{"compound": "LiBOF2", "space_group": "Pna21", "method": "PBE", "cell volume per atom [Å3/atom]": 11.2}
{"compound": "MnBe2B2", "space_group": "Immm", "system": "NSP calculation", "method": "r²SCAN", "E_f [eV/atom]": 0.11}
{"compound": "K5Nd2Te3", "space_group": "R-3m", "method": "r²SCAN", "remark": "4f levels left out", "calculated band gap E_g [eV]": 0.00}
{"compound": "LaPtSn", "space_group": "Cmc21", "method": "r²SCAN", "E_f [eV/atom]": -1.13}
{"compound": "Nb2FeC", "space_group": "P63/mmc", "method": "r²SCAN", "calculated band gap E_g [eV]": 0.00}
{"compound": "Ni8PbBi", "space_group": "Cm", "method": "HSE06", "calculated band gap E_g [eV]": 0.00}
{"compound": "AlPO4", "space_group": "P21", "method": "r²SCAN", "cell volume per atom [Å3/atom]": 15.3, "measured": "AlPO4 (P3121): volume = 12.89 Å³/atom (diffraction)"}
{"compound": "RbPd2As2", "space_group": "I4/mmm", "method": "r²SCAN", "cell volume per atom [Å3/atom]": 24.2}
{"compound": "BiAl4Se5", "space_group": "Pmm2", "system": "gap: HSE06, wavelength: 589, thickness: 500", "method": "an independent-particle absorption spectrum (r2SCAN+rVV10, shifted to HSE06's gap)", "calculated absorption onset offset E_onset − E_g [eV]": 0.66, "589 nm refractive index": 2.91, "refractive-index anisotropy at 589 nm": 0.344}
{"compound": "Cs2MnI4", "space_group": "P21/m", "method": "r2SCAN+rVV10", "E_f [eV/atom]": -1.40}
{"compound": "CsCuTe", "space_group": "P63/mmc", "method": "r²SCAN", "cell volume per atom [Å3/atom]": 33.7}
{"compound": "Ag2PtI6", "space_group": "P-31m", "method": "HSE06", "calculated minimum direct band gap [eV]": 1.43}
{"compound": "GdNi4B", "space_group": "P6/mmm", "method": "r²SCAN", "G-modulus [GPa]": 82, "E [GPa]": 212}
{"compound": "Cs2AgAuS2", "space_group": "Pmma", "method": "r²SCAN", "mass per unit volume [g/cm³]": 5.20, "energy relative to competing phases [meV atom⁻¹]": 7, "crystal binding energy relative to isolated atoms [eV/atom]": 3.13}
{"compound": "B2 CeMg", "method": "PBE", "net magnetization [μB/atom]": 0.00}
{"compound": "Sr3VO4F", "space_group": "I4/mcm", "method": "PBE", "cell volume per atom [Å3/atom]": 15.1}
{"compound": "HgAu2S2", "space_group": "Cmce", "method": "r2SCAN+rVV10", "E_f [eV/atom]": -0.14}
{"compound": "Cs2V2HF5", "space_group": "Amm2", "system": "element: V", "method": "r2SCAN+U+V", "average Hubbard interaction ⟨U⟩ by the linear-response (LR) method at the r2SCAN level [eV]": 5.45, "average metal–ligand intersite Hubbard V from linear response (r2SCAN) [eV]": 1.08}
{"compound": "Ir2P2SeS", "space_group": "P21", "method": "r²SCAN", "net magnetization [μB/atom]": 0.00}
{"compound": "VN", "space_group": "P63/mmc", "method": "r²SCAN", "G-modulus [GPa]": 231, "E [GPa]": 567, "measured": "VN (NaCl type, Fm-3m): shear modulus = 142 GPa, Young's modulus = 357 GPa"}
{"compound": "CrVF6", "space_group": "R-3", "method": "r²SCAN", "bulk modulus [GPa]": 40}
{"compound": "Ra2CoNbO6", "space_group": "I4/mmm", "method": "r2SCAN+U", "E_f [eV/atom]": -2.65}
{"compound": "SnF4", "space_group": "I4/mmm", "method": "PBE", "calculated band gap E_g [eV]": 3.26}
{"compound": "Na4Ir5Pd3B8", "space_group": "P2", "method": "r²SCAN", "mass per unit volume [g/cm³]": 8.43, "energy relative to competing phases [meV atom⁻¹]": 11, "crystal binding energy relative to isolated atoms [eV/atom]": 5.43, "DOS(E_F) [per eV per atom]": 0.16}